LuAuSn (F-43m, no. 216)
functional: DFT-PBE
V/N: 24 Å3/atom
experiment: volume 23.58 Å³/atom (diffraction)

Hg2Mg3S2Se3 (R3m, no. 160)
functional: PET-OMat-S (machine-learned potential)
V/N: 27 Å3/atom

HfZrGe2O8 (I-4m2, no. 119)
functional: DFT-PBE
V/N: 12 Å3/atom

Ni
functional: DFT-PBEsol
V/N: 10 Å3/atom
experiment: volume 10.94 Å³/atom (293 K, diffraction)

GaAl2P3 (Cc), +3.6% biaxial strain in the (010) plane
functional: GFN1-xTB (tight binding)
V/N: 23 Å3/atom

Sc2GaAlO6 (P-6m2), -0.8% uniaxial strain along [0001]
functional: SevenNet-l3i5 (machine-learned potential)
V/N: 11 Å3/atom

ordered Ga0.2Al0.8As (Cm, no. 8)
functional: DFT-PBEsol
V/N: 23 Å3/atom

wurtzite AlSb (P63mc, no. 186), -3% isotropic strain within the (0001) plane
functional: DFT-PBE
V/N: 29 Å3/atom
experiment: unstrained AlSb (F-43m): volume 28.86 Å³/atom (diffraction)

ordered Ge0.25Si0.75O2 (C2/m, no. 12), -1% axial strain in the [001] direction
functional: SevenNet-l3i5 (machine-learned potential)
V/N: 8 Å3/atom

In4P3N (P-43m, no. 215), +1.6% isotropic strain within the (001) plane
functional: MACE-MPA-0 (machine-learned potential)
V/N: 24 Å3/atom

half-Heusler YNiBi (F-43m, no. 216)
functional: DFT-PBE
V/N: 23 Å3/atom

CsPbI2Br (Pmmm, no. 47), input structure in space group P21/m
functional: DFT-PBEsol
V/N: 44 Å3/atom
experiment: CsPbI2Br (P21/m): volume 48.16 Å³/atom (295 K, diffraction)

ordered Zr0.5Ti0.5N (C2/m, no. 12)
functional: DFT-PBE
V/N: 11 Å3/atom

Pb2ZrSnO6 (I4mm, no. 107), +0.5% isotropic strain within the (001) plane
functional: DFT-PBE
V/N: 15 Å3/atom

HfZr2TiSi4 (Pm, no. 6), -1% axial strain in the [001] direction
functional: PET-OMat-S (machine-learned potential)
V/N: 17 Å3/atom

CuAlF4 (Cmmm, no. 65), pressure: 1 GPa
functional: DFT-PBEsol
V/N: 12 Å3/atom

macedonite (PbTiO3), -0.8% isotropic strain within the (110) plane
functional: PBE+U
V/N: 14 Å3/atom
experiment: unstrained PbTiO3 (P4mm): volume 12.67 Å³/atom (158 K, diffraction)

Hg2SeTe (P3m1), +3% uniaxial strain along [11-20]
functional: SevenNet-0 (machine-learned potential)
V/N: 34 Å3/atom

ordered In0.25Ga0.75Se (P3m1, no. 156)
functional: PBE+D3(BJ)
V/N: 26 Å3/atom

SnGeSi2O8 (Imm2, no. 44), -1% isotropic strain within the (001) plane
functional: DFT-PBEsol
V/N: 9 Å3/atom

CoNi3Si8 (Pm-3m, no. 221), +1.5% isotropic strain within the (001) plane
functional: GFN1-xTB (tight binding)
V/N: 15 Å3/atom

Sb2Se2Te (R-3m, no. 166), +1% isotropic strain within the (0001) plane
functional: PET-OMat-S+D3(BJ) (machine-learned potential)
V/N: 28 Å3/atom
experiment: unstrained Sb2Se2Te (R3m): volume 28.79 Å³/atom (diffraction)

La2Fe4Si3Sb (P4mm, no. 99)
functional: DFT-PBE
V/N: 17 Å3/atom

AlB2-type VB2 (P6/mmm), +0.8% uniaxial strain along [1-100]
functional: DFT-PBEsol
V/N: 8 Å3/atom
experiment: unstrained VB2 (P6/mmm): volume 7.82 Å³/atom (diffraction)